MACE-MPA-0 (machine-learned potential) predicts that monoclinic TiVO4 (P2_1/m) (biaxially strained by -1.5% in the (100) plane) has an energy difference ΔE with respect to the unstrained lattice of 3.420 meV per atom and an avg. in-plane stress (+ = tension) of -2.150 GPa.

In the lab, LiI (Fm-3m) shows a highest zone-centre phonon of 144 cm⁻¹ (film, far-infrared transmission). DFT (PBEsol) predicts that LiI (P63mc) (remark: without LO-TO splitting) has a highest Γ-point phonon frequency of 307 cm⁻¹.

SCAN gives monoclinic Zn4S3O (Cm) (biaxially strained by -2.4% in the (010) plane) a computed smallest valence-to-conduction band gap at the same k-point of 1.269 eV.

rev-vdW-DF2 predicts that monoclinic CTe3Se (Cm) has a formation energy from the elements of 0.68 eV/atom.